Simulation summary

According to r2SCAN+U, MoBO₃ (R3̄c, No. 167) has a maximum on-site magnetic moment of 1.83 Bohr magnetons, a magnetisation μ0M of 0.00 T and a magnetic energy difference ΔE = E_other − EFM (lowest-energy other order) of -9 meV per magnetic atom.
At the HSE06 level, the cesium copper cadmium selenide CsCuCd₂Se₃ (Ama2, No. 40) shows a V/N of 29.0 A^3/atom.
At the r2SCAN+D4 level, SiCCl₃F₃ (C2/m, No. 12) shows a computed smallest valence-to-conduction band separation at the same k-point of 6.84 eV.
According to r2SCAN, MgIn (P4/mmm) has a net spin moment of 0.00 Bohr magnetons per atom.
At the PBEsol level, Na2Eu2Ti3O10 (I4/mmm) shows a f → unoccupied band transition energy within Hubbard-I of 8.8 eV.
According to PBE, TlPd2S3 (P-3m1) has a mass density of 6.26 g cm⁻³, an energy above the lowest-energy combination of other phases of -10 meV per atom and an energy of cohesion of 3.48 eV per atom.
According to r2SCAN+rVV10, NaH₂BS₃O₁₂ (C2, No. 5) has a formation energy per atom of -1.56 eV per atom.
At the HSE06 level, Al₂Si₃O₈(OH)₂·H₂O (P1, No. 1) shows a computed smallest valence-to-conduction band separation at the same k-point of 7.24 eV.
According to r2SCAN, Mg₅In intermetallic (Cm, No. 8) has a computed Eg of 0.00 eV.
At the LAK level, the calcium beryllium phosphide Ca₂BeP₂ (Ibam, No. 72) shows a mass density of 2.49 g cm⁻³.
According to r2SCAN, WMnFe intermetallic (Imma, No. 74) has a V/N of 12.8 A^3/atom.
At the r2SCAN+U level, FeVO₅P (P1̄, No. 2) shows a maximum on-site magnetic moment of 3.28 Bohr magnetons, a magnetisation μ0M of 0.00 T and a magnetic energy difference ΔE = E_other − EFM (lowest-energy other order) of -14 meV per magnetic atom.
At the r2SCAN+U level, the thallium cobalt fluoride Tl₂CoF₅ (P4/mmm, No. 123) shows a mass density of 6.29 g cm⁻³ and an energy above the lowest-energy combination of other phases of 65 meV per atom.
At the r2SCAN level, the lanthanum platinum germanide LaPt₅Ge (R3̄m, No. 166) shows a formation energy per atom of -0.72 eV per atom.
At the r2SCAN level, the iron aluminum boride Fe₂AlB₂ (P4/mbm, No. 127) shows a V/N of 8.8 A^3/atom. Experimentally, Fe2AlB2 (Cmmm) has a volume of 9.28 Å³/atom (diffraction).
According to r2SCAN, LaMn intermetallic (Pm3̄m, No. 221) has a formation energy per atom of 0.06 eV per atom.